Computed values

With PET-OMAD-S (machine-learned potential), we obtain for MgCd4Se5 (I-4m2) a VRH shear modulus G of 14.01 GPa, a VRH-averaged elastic modulus E of 38.43 GPa, an elastic modulus C11 of 73.18 GPa, an elastic modulus C12 of 32.31 GPa, an elastic modulus C13 of 44.39 GPa and an elastic modulus C33 of 59.15 GPa.
With DFT-HSE06, we obtain for BaSrAu2P2 (P-3m1) (cell parameters taken from BaSrAg2P2) (remark: without LO-TO splitting) a maximum zone-center phonon frequency (no LO-TO splitting) of 174 cm⁻¹.
Calculations on ferric arsenate (I41md) with vdW-DF-C09 yield a total magnetic moment per atom of 0.17 Bohr magnetons per atom.
Calculations on SrZn2GaSi (I4mm) with DFT-HSE06 yield a volume per atom of 19.9 Å³ per atom.
With DFT-r2SCAN, we obtain for YCuMo2O8 (P-1) an isotropic aggregate VS of 2.972 km s⁻¹ and a θD^el of 423.0 K.
Calculations on LaNiRuSi2 (I-4m2) with BLYP (remark: doubtful: it includes the strain energy of another functional's geometry) yield a ΔHf of -0.65 eV atom⁻¹.
Calculations on BaCu4As2 (R-3m) with DFT-r2SCAN (remark: without LO-TO splitting) yield a maximum zone-center phonon frequency (no LO-TO splitting) of 201 cm⁻¹.
With r2SCAN+D4, we obtain for MgCd4S5 (I-4m2) (remark: doubtful: it includes the strain energy of another functional's geometry) a ΔHf of -1.00 eV atom⁻¹.
Calculations on PdAuIn2 (Fm-3m) with HISS+SOC yield an electronic DOS in a window of about ±0.2 eV centered on the Fermi energy of 0.196 states/eV per atom and an average vF of 14.30 10⁵ m/s.
With PET-OMAD-S (machine-learned potential), we obtain for Rb2TaSCl5 (I4mm) a volume per atom of 27.8 Å³ per atom.
With r2SCAN+SOC, we obtain for zinc tungstate (P2/c) (uniaxial ε_[010] = +2%, ε⊥ = 0) a calculated energy gap of 3.27 eV.
Calculations on La10CuAu (I4/mmm) with DFT-r2SCAN yield a calculated density of 6.942 g/cm3, an average nearest-neighbor distance of 3.439 Å, a unit-cell edge length a of 5.320 Å, a cell length c of 27.88 Å, an average distance between Au and its 8 nearest neighbours of 3.203 Å and an average distance between Cu and its 8 nearest neighbours of 3.203 Å.
Calculations on Ca4In (I4/m) with DFT-PBEsol (remark: without LO-TO splitting) yield a maximum zone-center phonon frequency (no LO-TO splitting) of 165 cm⁻¹.
Calculations on zinc metavanadate (Amm2) (under 4 GPa) with MACE-MPA-0 (machine-learned potential) yield a volume per atom of 14.9 Å³ per atom. In experiments on ZnV2O6 (C2) at ambient pressure, the volume is 11.07 Å³/atom (diffraction).
Calculations on TaCoGe (P4/nmm) with DFT-PBEsol (remark: without LO-TO splitting) yield a maximum zone-center phonon frequency (no LO-TO splitting) of 322 cm⁻¹.
Calculations on CaHg2 (Imma) with DFT-PBEsol yield an electronic DOS in a window of about ±0.2 eV centered on the Fermi energy of 0.480 states/eV per atom.
Calculations on W2Nb (Cmcm) (+1.2% (100) biaxial strain) with DFT-r2SCAN (remark: without LO-TO splitting) yield a maximum zone-center phonon frequency (no LO-TO splitting) of 250 cm⁻¹.
Calculations on Pb5SnTe6 (C2/m) (+0.75% (100) biaxial strain) with DFT-r2SCAN yield an energy relative to the unstrained structure of 0.753 meV atom⁻¹ and a mean biaxial stress (tension positive) of 0.465 GPa.
Calculations on K2SnH6 (P-3m1) with DFT (LDA) yield a lowest optical phonon frequency at Γ (imaginary shown as negative) of 117.0 cm⁻¹.
Calculations on LaInTe2 (R3m) (uniaxial strain ∥ [11-20]: +2%) with DFT-PBEsol yield an energy relative to the unstrained structure of 1.175 meV atom⁻¹ and a uniaxial normal stress (compression negative) of 0.519 GPa.
Calculations on CdHgSnSiBi4 (I-4) with MACE-MPA-0 (machine-learned potential) yield a ΔHf of 0.18 eV atom⁻¹.
With DFT-HSE06, we obtain for AlGa3SiO8 (Cm) (remark: doubtful: it includes the strain energy of another functional's geometry) an alloy formation enthalpy from the C2/m parent compounds Al4SiO8 and Ga4SiO8 of -2.051 meV atom⁻¹.
Calculations on MgBiSe2Br (C2/m) with DFT-r2SCAN yield a ΔHf of -1.05 eV atom⁻¹.
Calculations on CdLa2SiO6 (R-3) with evGW0@PBEsol yield a calculated energy gap of 5.97 eV.